Simulation summary

Crystal; Symmetry; Case; Method; Remark; Result; expt.
hexagonal La2LuO6Sc; #187; -; MACE-MPA-0 (machine-learned potential); without LO-TO splitting; top optical phonon 602 cm-1; -
monoclinic AlGaInN4Y; #6; -; DFT (LDA); -; calculated band gap 1.19 eV; -
rhombohedral BGa3P4; #160; uniaxial strain ε = +2% along [0001]; DFT-r2SCAN; without LO-TO splitting; top optical phonon 701 cm-1; -
Al2NP; P-4m2; -; PET-OMat-S (machine-learned potential); without LO-TO splitting; top optical phonon 589 cm-1; -
orthorhombic FO2Pd; #20; -; HISS; -; density of states within about 0.2 eV of the Fermi level 0.368 states/eV per atom; -
LaNi2Al3; P6/mmm; -; MACE-MPA-0 (machine-learned potential); -; lowest optical phonon at the zone centre (negative if imaginary) 96.17 cm⁻¹; -
cubic Hg3PbS4; #215; -; DFT-r2SCAN; -; energy of formation -0.26 eV/atom; -
rhombohedral GaHRb; #166; -; MACE-MPA-0 (machine-learned potential); doubtful: it relaxed to a cell whose proportions differ from the given one's by over 8%; energy of formation -0.20 eV/atom; -
orthorhombic Cu2Ta; #71; -; DFT-HSE06; -; lowest optical phonon at the zone centre (negative if imaginary) 111.2 cm⁻¹; -
tetragonal CuGaMo4; #97; -; DFT-PBEsol; -; volume 14.6 Å³/atom; -
trigonal BaS6Ta2; #162; -; DFT-r2SCAN; -; calculated band gap 1.80 eV; -
monoclinic FH2K2Na; #8; (001)-plane biaxial strain: +2.4%; PET-MAD-S 1.6 (machine-learned potential); -; "energy relative to the unstrained cell 2.983 meV/atom; mean in-plane stress, positive in tension 1.043 GPa"; -
cubic Ba4OTe3; #221; -; r²SCANh; -; calculated band gap 1.85 eV; -
orthorhombic ordered YSc0.5Ga0.5N2; #47; -; DD-r²SCANH; -; calculated smallest direct gap 1.541 eV; -
half-Heusler titanium nickel tin; -; -; PET-OMAD-S (machine-learned potential); without LO-TO splitting; top optical phonon 252 cm-1; highest zone-centre phonon 255 cm⁻¹ (Raman spectroscopy)
tetragonal Al3As2CuS2; #115; -; MACE-MPA-0 (machine-learned potential); without LO-TO splitting; top optical phonon 392 cm-1; -